defect chalcopyrite mercury thiogallate in I-4 | r²SCAN | unit-cell edge length a 5.588 Å | unit-cell edge length c 10.260 Å [lab value: a = 5.507, c = 10.23 Å (tetragonal)]
skutterudite CoAs3 in Im-3, on the r2SCAN structure | HSE | calculated Eg 0.61 eV [lab value: band gap = 0.25 eV (thermal gap, approximate)]
CsCl-type cesium bromide | MS2 | TO phonon frequency at Γ 65.7 cm^-1 [lab value: zone-centre TO phonon = 73 cm⁻¹ (CsCl type, infrared reflectivity oscillator fit)]
ReB4 (rhenium tetraboride) in P63/mmc | r²SCAN, at 300 K with vibrations | volume 8.1 A^3/atom
stibnite antimony sulfide in Pnma | MS2 | longitudinal sound speed cl 3.19 km s⁻¹ | speed of sound (shear) 1.90 km s⁻¹ | ΘD 203 K [lab value: Debye temperature = 310 K (orthorhombic)]
body-centered cubic vanadium | r²SCAN+rVV10 | longitudinal sound speed cl 6.10 km s⁻¹ | speed of sound (shear) 2.19 km s⁻¹ | ΘD 302 K [lab value: longitudinal speed of sound = 6 km/s (polycrystal, 293 K), transverse speed of sound = 2774 m/s, or 2.774 km/s (293 K), Debye temperature = 380 K (low-temperature value)]
AgZr2 in I4/mmm | SCAN | unit-cell edge length a 3.271 Å | unit-cell edge length c 11.861 Å [lab value: a = 3.253 Å (C11b)]
alpha-molybdenum(VI) oxide in Pnma | vdW-DF-cx | calculated direct band gap 2.67 eV [lab value: MoO3 (orthorhombic alpha-MoO3, Pnma): smallest direct gap = 3.2 eV (nanostructure, diffuse reflectance spectroscopy)]